crystal; symmetry; case; theory; result; lab value
indium copper scandium oxide InCuSc2O4; No. 187; -; GGA-PBEsol; volume 13.4 Å³ per atom; -
lithium tin oxide Li8SnO6; No. 148; -2% biaxial strain in the (10-10) plane; PET-OMat-S (machine-learned potential); volume 8.8 Å³ per atom; unstrained Li8SnO6 (R-3): volume 8.77 Å³/atom (diffraction)
scandium tantalum phosphide ScTaP2; No. 164; -; PET-MAD-S 1.6 (machine-learned potential); volume 17.5 Å³ per atom; -
ReSTe; -; 2D slab; r²SCAN; density of states within about 0.2 eV of the Fermi level 0.922 states/eV per atom; -